First-principles data

Compound & Space group & System & Method & Remark & Result & expt. \\
\hline
AgCsO2 & C2/c & - & LDA & - & average volume per atom 22.7 Å³ per atom & - \\
GeIn2N4Zn & I-42m & - & AM05 & - & average volume per atom 13.5 Å³ per atom & - \\
AgSnP & R3m & - & PBEsol & - & elastic stiffness constant C13 28.00 GPa; elastic stiffness constant C33 210.6 GPa; elastic stiffness constant C44 4.60 GPa; Poisson's ratio (Voigt–Reuss–Hill average) 0.345 & - \\
SrPtGe3 & I4mm & - & r2SCAN & - & unit-cell edge length a 4.511 angstrom; unit-cell edge length c 10.12 angstrom; crystal density 8.074 g/cm^3; mean NN distance 2.665 angstrom & a = 4.486, c = 10.136 Å (X-ray powder diffraction) \\
ordered Sn0.375Ge0.25Si0.375 & P3m1 & - & OFR2 & - & average volume per atom 25.6 Å³ per atom & - \\
NbPt2S5Se & P3m1 & - & rVV10 & without LO-TO splitting & highest optical phonon frequency at Γ 337 cm^-1 & - \\
ScBr3 (scandium bromide) & Pm-3m & - & r²SCAN+D3(BJ) & - & static relative permittivity 28.8 & - \\
CuInTi & P6_3/mmc & - & vdW-DF-C09 & - & calculated electronic band gap 0.00 eV & - \\
Ga4LuTi2 & I4/mmm & +3.6% uniaxial deformation along [001] & r2SCAN & - & strain averaged over the two transverse directions -0.736 % & - \\
In3GaS4 & Pm & - & PET-OMAD-S (machine-learned potential) & - & average volume per atom 22.3 Å³ per atom & - \\
MoCr2Al & Fm-3m & - & HSE06 & doubtful & electronic density of states near the Fermi level (within about 0.2 eV) 0.127 states/eV per atom; spin polarization near E_F -99.87 %; maximum spin magnetic moment on a single atom 2.408 μB & - \\
Mg2N2Zn & I4/mmm & -2.4% equibiaxial strain in (100) & HSE06 & - & calculated electronic band gap 1.04 eV & - \\
CuFeZn2 & P4/mmm & - & PET-OMat-S (machine-learned potential) & - & enthalpy of formation -0.05 eV per atom & - \\
LaRu3Ta2 & P4/mmm & - & PBEsol & - & elastic stiffness constant C33 313.1 GPa; elastic stiffness constant C44 46.20 GPa; direction-averaged Drude plasma frequency 4.463 eV; in-plane Drude plasma frequency 4.685 eV; Drude plasma energy ħω_p along the c axis 3.983 eV; ⟨ρλ⟩ (orientational average) 11.96 10⁻¹⁶ Ω m² & - \\
Lu3CuO6 & P-1 & - & TASK & - & calculated direct gap E_g,dir 1.276 eV & - \\
ordered Hf0.5Zr0.5B & Amm2 & - & BEEF-vdW & - & average volume per atom 13.2 Å³ per atom & - \\
SrCdAg5 & I-4m2 & - & HSE06 & - & average volume per atom 21.5 Å³ per atom & - \\
HgLi2S2Se2Si & Fmm2 & - & PET-MAD-S 1.6+D3(BJ) (machine-learned potential) & - & enthalpy of formation -0.96 eV per atom & - \\
CoPt3 & Pm-3m & under +3.6% shear between [110] and [001] & HSE06 & - & electronic density of states near the Fermi level (within about 0.2 eV) 0.505 states/eV per atom; spin polarization near E_F -0.77 %; maximum spin magnetic moment on a single atom 2.488 μB; strain energy 6.798 meV atom⁻¹; shear stress 4.218 GPa & unstrained CoPt3 (L1_2 ordered, Pm-3m): ordered moment = 1.64 μB (for Co, bulk, chemically ordered, polarized neutron scattering) \\
rutile-type iridium oxide & - & +1% uniaxial deformation along [100] & r²SCAN+SOC & - & electronic density of states near the Fermi level (within about 0.2 eV) 0.454 states/eV per atom; strain energy 0.343 meV atom⁻¹; uniaxial tensile stress (negative in compression) 1.039 GPa & - \\
cubic KTO & - & - & DD-RSH-CAM & - & calculated electronic band gap 4.45 eV & band gap = 3.5 eV (n-type) \\
SrBi2O4 & C2/m & on the lattice of CaBi2O4 & PBEsol & - & lowest optical-branch frequency at the BZ center (negative for an imaginary mode) 66.12 cm^-1; average ε_∞ 5.183; long-wavelength refractive index n_∞ averaged over polarisation directions 2.277 & - \\
Ba2HgNi & R3m & in the Ba2NiZn lattice & PET-OMat-S (machine-learned potential) & - & lowest optical-branch frequency at the BZ center (negative for an imaginary mode) 57.19 cm^-1 & - \\
ordered Mg0.5Zn0.5BeS2 & P-42m & - & HSE06 & - & average volume per atom 17.6 Å³ per atom & - \\
ordered Ba0.5Sr0.5FeC3 & Fm-3m & in the BaSrFe2O6 lattice & HSE06 & - & net magnetic moment μ 0.74 Bohr magnetons per atom & - \\
AsCs2F6Rb & Fm-3m & - & SOGGA & without LO-TO splitting & highest optical phonon frequency at Γ 478 cm^-1 & - \\
CoC2N2S2 & C2/m & at 1 GPa & rVV10 & - & calculated electronic band gap 0.00 eV & CoC2N2S2 (C2/m) at ambient pressure: band gap = 3.2 eV (powder, diffuse reflectance) \\
Mg2SiO4 (magnesium orthosilicate) & I-42d & - & PBEsol+D3(BJ) & doubtful: it includes the strain energy of another functional's geometry & enthalpy of formation -2.89 eV per atom & Mg2SiO4 (forsterite, Pnma): formation enthalpy = -2174.4 kJ/mol (298 K, assessed for consistency with phase equilibria) \\
Al3NP2 & P6_3mc & - & PET-OMAD-S (machine-learned potential) & - & elastic stiffness constant C44 40.35 GPa; Poisson's ratio (Voigt–Reuss–Hill average) 0.309; estimated Vickers hardness (empirical correlation) 6.498 GPa; polycrystalline longitudinal sound velocity 7.777 km s⁻¹; isotropic aggregate V_S 4.086 km s⁻¹; Debye temperature from elastic wave velocities 530.7 K & - \\
Al4As3Ga2P3 & Pmm2 & - & r2SCAN & - & enthalpy of formation -0.62 eV per atom & - \\
AgC2Pd & R-3m & - & HSE06 & - & electronic density of states near the Fermi level (within about 0.2 eV) 0.340 states/eV per atom; average electron speed at the Fermi level 5.069 10⁵ m/s & - \\
Ir2NiTa & P4/mmm & - & HSE12s & - & average volume per atom 13.8 Å³ per atom & - \\